Volume: calculated and measured

cubic K2LiAlF6 (Fm-3m)
- calculated, r2SCAN0: 11.73 Å³/atom
- calculated, r2SCAN+rVV10: 11.7 Å³/atom
- calculated, r²SCAN: 11.94 Å³/atom
- calculated, GGA-PBEsol: 12 Å³/atom
- calculated, PBE0: 12.24 Å³/atom
- expt.: 12.06 Å³/atom (diffraction)

CuSb6O8(SO4)2 (P-1)
- calculated, r2SCAN+U+rVV10: 14.53 Å³/atom
- calculated, r2SCAN+rVV10: 14.52 Å³/atom
- expt.: 14.58 Å³/atom (293 K, diffraction)

Ce4Si2O7S3 (I41/amd)
- calculated, r²SCAN: 16.25 Å³/atom
- expt.: 16.16 Å³/atom (298 K, diffraction)

Ho2Cu2O5 (Pna21)
- calculated, r2SCAN+U: 12.89 Å³/atom
- calculated, r²SCAN: 12.87 Å³/atom
- expt.: 13.10 Å³/atom (diffraction)